First-principles data

## V2SbS (space group #160)
r2SCAN results
V/N: 16.2 A^3/atom

## PdAuNiSn2 (space group #156), (10-10) in-plane biaxial strain of +1%
r2SCAN results
V/N: 18.5 A^3/atom

## InAlPSb (space group Pm)
r2SCAN results
V/N: 27.3 A^3/atom

## SrGaB2O6 (space group #148)
HSE06 results
V/N: 11.4 A^3/atom

## CoNiGeSi (space group #26)
HSE06 results
V/N: 12.3 A^3/atom

## Ti3Fe2Zn (space group P4/mmm), at 5 GPa
r2SCAN results
V/N: 13.1 A^3/atom

## ZnHgS2 (space group #122)
PBEsol results
V/N: 22.0 A^3/atom

## ScZn2SbO6 (space group R3)
MACE-MPA-0 (machine-learned potential) results
V/N: 11.5 A^3/atom

## BaZnO2 (space group P3121), -3% uniaxial strain along [1-100]
PBEsol results
V/N: 16.3 A^3/atom
measured: unstrained BaZnO2 (P3121): volume 17.00 Å³/atom (diffraction)

## Sr8RuIr3 (space group #221)
r2SCAN results
V/N: 31.4 A^3/atom

## PbAgO2 (space group #123)
OFR2 results
V/N: 14.9 A^3/atom

## AgIn3Sb2Te2 (space group #115), (001) in-plane biaxial strain of +3%
BLYP results
V/N: 39.5 A^3/atom

## ZrPtSe2Te2 (space group #6)
rVV10 results
V/N: 26.3 A^3/atom

## Y2O2Te (space group #139)
PBEsol results
V/N: 18.6 A^3/atom

## WMoGa (space group #107)
PET-OMat-S (machine-learned potential) results
V/N: 15.7 A^3/atom

## CsGaAsH (space group #156)
PBEsol results
V/N: 23.8 A^3/atom

## Sc3S2 (space group #166), +1.2% uniaxial deformation along [0001]
r2SCAN results
V/N: 19.7 A^3/atom

## Ti4TaC4 (space group #87)
MACE-MPA-0 (machine-learned potential) results
V/N: 11.4 A^3/atom

## HfTa2C2 (space group #71)
SCAN+rVV10 results
V/N: 13.4 A^3/atom

## PdNiInSn (space group F-43m)
SevenNet-0 (machine-learned potential) results
V/N: 17.3 A^3/atom

## inverse spinel Mg2SnO4 (space group #74)
r2SCAN results
V/N: 11.5 A^3/atom

## Sr2Zn2BiSbF2 (space group #99)
MS0 results
V/N: 22.5 A^3/atom

## HfV2In4 (space group I4/mmm)
MS-PBEl results
V/N: 19.2 A^3/atom

## MgTlF3 (space group #221), pressure: 2 GPa
LDA results
V/N: 12.5 A^3/atom